First-principles data

Q: What does hybrid DFT (HSE06) give for sodium bismuthate(V) (space group P-31c)?
A: The calculated bandgap energy is 2.68 eV.
Experimentally, NaBiO3 (R-3) has a band gap of 2.53 eV.

Q: What does hybrid DFT (HSE06) give for Y6Si3N10 (space group R-3c)?
A: The calculated bandgap energy is 2.70 eV.

Task: estimate the hybrid DFT (HSE06) result for Rb2PtSn3 (space group P-62m).
Answer: calculated bandgap energy 0.00 eV

Q: What does GW (G0W0 from r²SCAN) give for cubic perovskite strontium germanate (start: r²SCAN)?
A: The calculated bandgap energy is 2.58 eV.
In experiments on SrGeO3 (Pm-3m), the band gap is 2.7 eV (cubic perovskite).

Task: estimate the r²SCAN+rVV10 result for K4SnSe4 (space group P-43n).
Answer: calculated bandgap energy 2.56 eV

Task: estimate the DFT (r2SCAN) result for Mn2PtAg (space group P4/mmm).
Answer: calculated bandgap energy 0.00 eV

Q: What does DFT (r2SCAN) give for CeSn3O8 (space group P2/c)?
A: The calculated bandgap energy is 2.36 eV.

Q: What does hybrid DFT (HSE06) give for CaCu2TiO4 (space group P2/c)?
A: The calculated bandgap energy is 2.80 eV.

Task: estimate the r²SCAN+rVV10 result for SrCaI4 (space group P212121).
Answer: calculated bandgap energy 4.16 eV

Q: What does HSEsol give for AgAu2Sc2InO6 (space group C2/m)?
A: The calculated bandgap energy is 2.20 eV.

Task: estimate the hybrid DFT (HSE06) result for Sc2Ga4O9 (space group C2/m).
Answer: calculated bandgap energy 4.57 eV

Q: What does hybrid DFT (HSE06) give for Mg3Be8Al6Ge2N16 (space group C2/m)?
A: The calculated bandgap energy is 3.56 eV.